Calculated properties

We ran r2SCAN on Hg11Cd12CrO24 (Cm) (remark: the magnetic order is undecided) and found that its highest magnetic moment on any atom is 2.45 Bohr magnetons, its J_s is 0.06 T and its ferromagnetic stabilization energy relative to the lowest competing magnetic order is -1 meV per magnetic atom. We ran r2SCAN on antiperovskite AlGd3C and found that its shear modulus G is 58 GPa and its Young's modulus E is 139 GPa. We ran r2SCAN on a (001)-oriented Ga3Ru4Mo surface (No. 139) (slab: large) and found that its ΔE_ads(CO) at the r²SCAN level is -1.399 eV. When AuZn5 (P-62m) is calculated with r2SCAN, the cell volume per atom is 14.5 Å³/atom. When LiSiBO4 (I-4) is calculated with DD-RSH-CAM, the calculated DD-RSH-CAM E_g(min. direct) − E_g(fundamental) is 0.54 eV. When CdAg2SiS4 (No. 121) is calculated with r²SCAN+rVV10, the ΔE_f is -0.55 eV per atom. We ran r²SCAN+rVV10 on Pb27CrSn8Te36 (Amm2) (remark: the magnetic order is undecided) and found that its magnetization M is 0.06 μB/atom. We ran r2SCAN on the (001) facet of urusovite (CuAlO5As) and found that its E_surf is 0.85 J m⁻². When Sn3MnCu8Se4S8 (No. 8) is calculated with r2SCAN, the theoretical density is 5.02 g/cc, the formation energy with respect to competing phases is 29 meV per atom, the cohesive energy is 3.67 eV per atom and the N(E_F) is 0.29 per eV per atom. We ran HSE06 on SiTe2 (No. 43) and found that its calculated E_g is 1.78 eV. When PdZr2 (No. 140) is calculated with r2SCAN, the theoretical density is 7.93 g/cc, the formation energy with respect to competing phases is 14 meV per atom, the cohesive energy is 5.63 eV per atom and the N(E_F) is 1.04 per eV per atom. Measurements on PdZr2 (amorphous) find a density of 7.84 g/cm³ (melt-spun metallic glass, nominal composition). We ran r2SCAN on CrW (No. 65) and found that its theoretical density is 13.69 g/cc, its formation energy with respect to competing phases is 170 meV per atom, its cohesive energy is 5.56 eV per atom and its N(E_F) is 0.23 per eV per atom. We ran HSE06, intrinsic part, bands filled at 300 K on Ga2Sc2Y2O (No. 139) and found that its σ_SH (HSE06) is -49 ħ/e S/cm and its HSE06 intrinsic SHC for a spin current polarized along its flow direction is 20 ħ/e S/cm. We ran HSE06 on Li3LuBr6 (C2) and found that its calculated E_g is 5.81 eV. When ordered In1.75Ga0.25O3 (No. 15) is calculated with HSE06 with spin-orbit coupling where it matters, over all directions, the electron effective mass m* is 0.23 mₑ. We ran r2SCAN on Ag3Mg5 (No. 229) and found that its cell volume per atom is 18.8 Å³/atom. When CaFe2O4-type Y2SrO4 is calculated with HSEsol, the magnetization M is 0.00 μB/atom. When TaMg2N3 (No. 36) (start: r²SCAN) is calculated with G0W0 from r²SCAN, the minimum direct band gap E_g (G0W0 on r2SCAN) is 4.89 eV and the E_g,dir − E_g (G0W0 on r2SCAN) is 0.20 eV. We ran r²SCAN+rVV10 on a (11-20)-oriented InYTe3 surface (No. 160) and found that its valence band maximum below the vacuum level is 5.29 eV. When pyrite-type SnO2 (No. 205) is calculated with HSE06 (on a learned potential's structures, which DFT didn't relax again where its forces were small, with any size correction from that potential's own relaxations, and in HSE06's lattice) (remark: here with no correction for the supercell's size), the O vacancy migration barrier along the lowest-energy path (HSE06) is 0.65 eV. We ran r²SCAN+rVV10 on Zr2Ho3Sb3 (No. 193) and found that its average energy of a set of vacancies is 2.24 eV. We ran a search for hops corrected in HSE06 (with a learned potential, which alone relaxed some or all structures) on TiHf2O6 (No. 60) (ion: O, by: vacancy, directions: 1) (remark: here with no correction for the supercell's size) and found that its O vacancy migration barrier along the lowest-energy path (HSE06) is 0.81 eV. When a (120)-oriented Ti3Sc2Ge4 surface (No. 62) is calculated with r2SCAN, the E_surf is 1.66 J m⁻². We ran r²SCAN+rVV10 on GaSn16B7F56 (No. 8) and found that its theoretical density is 4.23 g/cc, its formation energy with respect to competing phases is 13 meV per atom and its cohesive energy is 4.61 eV per atom. When SnBi8Ge7Se20 (No. 156) is calculated with LDA, the ΔE_f is -0.31 eV per atom. When a V_Ag^0 center in chalcopyrite InAgS2 (Ag-rich growth conditions) is calculated with r²SCAN+rVV10, the defect formation enthalpy ΔH_f is 1.00 eV. We ran r2SCAN on interstitial O in D03 Fe3Co (Fm-3m) and found that its relaxation volume Ω_rel of an interstitial oxygen atom is 11.9 Å³ and its ΔM_tot of the cell on adding one O atom is 1.72 Bohr magnetons. When Ti3Sc2O9 (No. 12) is calculated with r²SCAN+rVV10, the ΔE_f is -3.34 eV per atom. When FeBiBa2Se5 (No. 62) is calculated with r²SCAN+rVV10, the ΔE_f is -1.35 eV per atom. We ran HSE06 on CaCd2P2 (P-3m1) and found that its calculated minimum direct band gap is 1.60 eV, its calculated E_g^SOC is 1.58 eV, its theoretical density is 4.83 g/cc and its formation energy with respect to competing phases is -99 meV per atom. Experimentally, CaCd2P2 (P-3m1) has a band gap of 1.58 eV (powder, photoluminescence) and a density of 4.87 g/cm³ (CaAl2Si2 type, X-ray density, X-ray diffraction). When a (011)-oriented GaNi2Ge3 surface (No. 20) (without spin polarization) is calculated with r2SCAN, the E_surf is 1.11 J m⁻². When the (01-15) surface of TaNb2C2 (R-3m) is calculated with r2SCAN (remark: on (01−15), with the saddle 0.24 eV below the gas), the dissociative adsorption barrier of gas-phase H2 (r2SCAN) is 0 eV.